Calculated properties

formula; symmetry; case; method; cell volume per atom [Å3/atom]; measured
3C-SiC; -; ε_[110] = +3%, uniaxial; DFT-PBEsol; 10.5; unstrained SiC (F-43m): volume 10.35 Å³/atom (diffraction)
Al2NiTa; I-4m2; -; DFT-PBE; 14.8; -
YGdSb2; R-3m; -; DFT-PBE; 30.4; -
GeSi3C4; Pmm2; pressure: 2 GPa; rev-vdW-DF2; 11.1; -